Computed values

[r2SCAN, Reuss's bound at 300 K] Na2Sr2PbO5 (space group P-1): BR (300 K, r2SCAN) = 73 GPa
[r2SCAN, Reuss's bound at 300 K] As2 Ni2 Pr1 (space group #139): BR (300 K, r2SCAN) = 115.6 GPa
[r2SCAN, Reuss's bound at 300 K] Ag2 Ge1 O3 (space group #19): BR (300 K, r2SCAN) = 82.3 GPa
[r2SCAN, Reuss's bound at 300 K] CaZnSbH (space group P4/nmm): BR (300 K, r2SCAN) = 40 GPa
[r2SCAN, Reuss's bound at 300 K] B4 Fe4 Zn1 (space group #71): BR (300 K, r2SCAN) = 204.6 GPa
[r2SCAN, Reuss's bound at 300 K] O6 P1 Sr1 V1 (space group #14): BR (300 K, r2SCAN) = 75.2 GPa
[r2SCAN, Reuss's bound at 300 K] In1 Na3 P2 (space group #14): BR (300 K, r2SCAN) = 34.6 GPa
[r2SCAN, Reuss's bound at 300 K] perovskite Sc3AlN: BR (300 K, r2SCAN) = 111.6 GPa
[r2SCAN, Reuss's bound at 300 K] As1 Ru1 Sb1 (space group #31): BR (300 K, r2SCAN) = 135 GPa
[r2SCAN, Reuss's bound at 300 K] Ni1 P3 Si2 (space group #44): BR (300 K, r2SCAN) = 112.1 GPa
[r2SCAN, Reuss's bound at 300 K] Ga5 Ni1 (space group #140): BR (300 K, r2SCAN) = 81.5 GPa
[r2SCAN+D4, Reuss's bound at 300 K] ZrTe (space group P-6m2): BR (300 K, r2SCAN) = 96 GPa
[r2SCAN, Reuss's bound at 300 K] rock-salt LaS (space group Fm-3m): BR (300 K, r2SCAN) = 80.5 GPa; vs observed: bulk modulus 89 GPa (powder, synchrotron X-ray diffraction in a diamond anvil cell)
[r2SCAN, Reuss's bound at 300 K] S2 Sr1 (space group #127): BR (300 K, r2SCAN) = 49 GPa